DFT results

| Crystal | Space group | System | Method | Remark | Result | lab value |
|---|---|---|---|---|---|---|
| (010) orthorhombic MoP<sub>3</sub>TaW surface | Amm2, #38 | 8.1 Å film | PET-OMat-S (machine-learned potential) | - | surface energy 2.28 J/m² | - |
| (10-10) wurtzite aluminum nitride surface | P6<sub>3</sub>mc, #186 | 10.8 Å film | revTPSS | - | theoretical smallest direct gap 2.889 eV | bulk AlN (wurtzite, P63mc): band gap = 6.2 eV (298 K) |
| InGaSb2 | Cm | Pb substituting for Ga (6-fold site), 1 in 8 | PBE | doubtful: it includes the strain energy of another functional's geometry | substitution energy 0.08 eV | - |
| monoclinic PtS<sub>4</sub>Se<sub>2</sub>Sn<sub>2</sub> | C2/m, #12 | free-standing 2D crystal, 2 layers | r2SCAN+D3(BJ) | - | electron affinity 5.04 eV | - |
| (111) cubic Ga<sub>3</sub>Li surface | Pm-3m, #221 | 9.3 Å film | PBE | - | surface energy 0.49 J/m² | - |
| triclinic Ge<sub>2</sub>O<sub>8</sub>SiSn | P-1, #2 | - | rigid-ion Morse (force field) | - | volume 9.7 Å³ per atom | - |
| W2Mo2Se7Te | Pm | sheet, 1 layer | MACE-MPA-0+D3(BJ) (machine-learned potential) | - | cleavage energy 0.49 J/m² | - |
| (001) θ-aluminum oxide surface | C2/m, #12 | 5.5 Å film | PBEsol | - | mean distance to the nearest neighbour 1.753 Å; distance between the film's outermost nuclei 4.281 Å; shortest distance between two atoms 1.718 Å | - |
| orthorhombic GeSi<sub>3</sub>Ti<sub>4</sub> | Pmmm, #47 | - | PBEsol | - | lattice constant a 3.616 Å; lattice constant b 4.257 Å; lattice constant c 7.556 Å | - |
| (11-20) NiAs-type iron(II) telluride surface | - | 6.0 Å film | r2SCAN | - | net moment 1.28 μB per atom | - |
| monoclinic O<sub>8</sub>ScTa<sub>2</sub>Y | P2, #3 | - | r2SCAN+D3(BJ)-ATM | - | hole mass (harmonic mean over directions) 2.458 m_e | - |
| cubic tricobalt tetroxide | - | - | PBE | doubtful: a missing or small moment may come from starting with too little spin, or none | lattice constant a 8.033 Å | a = 8.126 Å (spinel) |
| monoclinic PtS<sub>2</sub>Se<sub>2</sub>Zr | Pm, #6 | - | PBE0@PBE | - | theoretical smallest direct gap 2.019 eV | - |
| HfZrGeSiO8 | I-4 | - | PBE | doubtful: it includes the strain energy of another functional's geometry | energy of formation -2.77 eV per atom | - |
| monoclinic GeSi<sub>9</sub>Sn<sub>2</sub> | Cm, #8 | - | PBEsol | doubtful | static permittivity 15.0 | - |
| tetragonal MoO<sub>5</sub>P | P4/n, #85 | neutral Mo monovacancy (V<sub>Mo</sub>), 28-atom cell | PBEsol | doubtful | largest spin moment on one atom 1.332 μB | - |
| tetragonal Pb<sub>3</sub>STe<sub>2</sub> | I4/mmm, #139 | neutral Pb monovacancy (V<sub>Pb</sub>) (next to 1 S and 5 Te), 30-atom cell, from the pure elements | SevenNet-l3i5 (machine-learned potential) | - | defect formation energy 0.92 eV | - |
| CNb<sub>2</sub>Sn MAX phase | - | C-site B (B<sub>C</sub>), 1 in 8 | PBEsol | doubtful | substitution energy 0.12 eV | - |
| monoclinic In<sub>4</sub>SSe<sub>3</sub> | Cm, #8 | - | PBE+D3(BJ) | - | energy of formation -0.50 eV per atom | - |
| (10-11) rhombohedral GaInO<sub>3</sub> surface | R-3, #148 | 8.6 Å film | r2SCAN+D3(BJ) | - | ionization potential 6.56 eV | - |
| orthorhombic MoTa<sub>2</sub>W<sub>3</sub> | Cmm2, #35 | - | EAM (force field) | without LO-TO splitting | top optical phonon 239 cm⁻¹ | - |
| orthorhombic Co<sub>2</sub>Ir | Immm, #71 | neutral Ir monovacancy (V<sub>Ir</sub>), under +4.5% of biaxial strain in the (010) plane, 24-atom cell | r2SCAN | - | density of states within about 0.4 eV of the Fermi level 1.087 states/eV per atom; net spin moment of the cell 0.001 μB; largest spin moment on one atom 2.109 μB | - |
| monoclinic In<sub>2</sub>N<sub>7</sub>Sc<sub>5</sub> | C2/m, #12 | - | BLYP | - | mean electron mass 0.50 electron masses | - |
| MgAl2S2Se2 | R-3m | under -2.4% of biaxial strain in the (0001) plane (on the ordered crystal's own axes) | HSE06 | - | theoretical widest gap near the Fermi level 3.208 eV; theoretical gap between filled and empty levels 3.208 eV | - |
| trigonal CaGaGeH | P3m1, #156 | - | PBEsol | - | lattice constant a 4.101 Å; lattice constant c 4.656 Å; density 4.491 g/cm³; mean distance from Ca to its 3 nearest neighbours 2.385 Å | a = 4.151, c = 4.8 Å (diffraction) |
| BaHCl (barium hydride chloride) | - | (100) slab, about 9 Å thick, with Pb for the outermost Ba | PBEsol | - | ionization potential 4.96 eV | - |
| (100) monoclinic Pb<sub>4</sub>S<sub>2</sub>SeTe surface | C2/m, #12 | 21.1 Å film | PW91 | - | ionization potential 5.05 eV | - |
| W3MoO12 | P4 | F substituting for O (site 6 of 6), 1 in 24 | PBEsol | - | lattice constant a 5.319 Å; lattice constant c 7.819 Å; mean distance from the doped site to its nearest neighbour 2.004 Å; change in volume per atom 2.435 % | - |
| Ga2AlP2As | Cm | (010) surface, 5.9 Å film | revPBE+D3(BJ) | - | electron affinity 4.78 eV | - |
| A15 AlMo<sub>3</sub> | - | neutral Mo monovacancy (V<sub>Mo</sub>), 32-atom cell, Mo-rich | PBE | doubtful: it includes the strain energy of another functional's geometry | defect formation energy 3.23 eV | - |
| hexagonal Ge<sub>3</sub>La<sub>2</sub>Zn<sub>6</sub> | P-62m, #189 | - | vdW-DF2 | - | density of states within about 0.4 eV of the Fermi level 0.265 states/eV per atom | - |
| Zn4Si3GeN8 | P1 | - | GLLB-SC | doubtful | hole mass (harmonic mean over directions) 1.487 m_e | - |